Computed values

Within HSE06, D022 VPt$_3$ (I4/mmm) is found to have a volume per atom of 14.9 Å^3/atom. When it is measured, the volume is 14.36 Å³/atom (diffraction).
tetragonal ordered Si$_{0.25}$Ge$_{0.75}$O$_2$ (P$\bar{4}$) ((001) plane strained biaxially by -1.2%) was studied in r2SCAN50, where its volume per atom equals 15.5 Å^3/atom.
orthorhombic Ca4 Ge1 O8 Si1 (F222) was studied in rigid-ion Morse (force field), where its volume per atom equals 13.9 Å^3/atom.
Within r²SCAN, Ba2SrCaSe4 (P2/m) is found to have a volume per atom of 32.5 Å^3/atom.
hexagonal magnesium boron nitride ((0001) plane strained biaxially by -2%) was studied in PET-OMat-S (machine-learned potential), where its volume per atom equals 12.3 Å^3/atom. Experiment gives unstrained Mg3BN3 (P63/mmc) a volume of 12.46 Å³/atom (diffraction).
Within r²SCAN, orthorhombic ordered BaSe$_{0.25}$Te$_{0.75}$ (Pmmm) is found to have a volume per atom of 42.2 Å^3/atom.
trigonal Br6 Li2 Th1 (P$\bar{3}$1m) was studied in BEEF-vdW, where its volume per atom equals 32.1 Å^3/atom.
tetragonal Fe1 In3 (P4$_2$/mnm) was studied in HSE06 (remark: doubtful: a missing or small moment may come from starting with too little spin, or none), where its volume per atom equals 20.6 Å^3/atom.
monoclinic Ga5 In1 Se3 Te3 (Cm) (-1% strain applied along the [010] axis) was studied in PET-OMAD-S+D3(BJ) (machine-learned potential), where its volume per atom equals 25.7 Å^3/atom.
Within r²SCAN, cubic F6 In2 Mg1 Mn1 (Fm$\bar{3}$m) is found to have a volume per atom of 14.3 Å^3/atom.
Within rev-vdW-DF2, cubic Al1 Hf1 Ir1 Ru1 (F$\bar{4}$3m) is found to have a volume per atom of 15.3 Å^3/atom.
rhombohedral ordered Sn$_{0.3}$Si$_{0.7}$ (R3m) was studied in r²SCAN, where its volume per atom equals 24.2 Å^3/atom.
rock salt tin selenide was studied in PBEsol, where its volume per atom equals 26.3 Å^3/atom. In experiments on it, the volume is 27.27 Å³/atom (diffraction).
Within TM, tetragonal Pd1 Pt1 (I4$_1$/amd) is found to have a volume per atom of 14.8 Å^3/atom.
rhombohedral I1 La1 Li2 O6 (R$\bar{3}$) (8 GPa) was studied in r²SCAN, where its volume per atom equals 11.7 Å^3/atom.
InAl2P2As (Cm) was studied in PET-OMAD-S (machine-learned potential), where its volume per atom equals 22.7 Å^3/atom.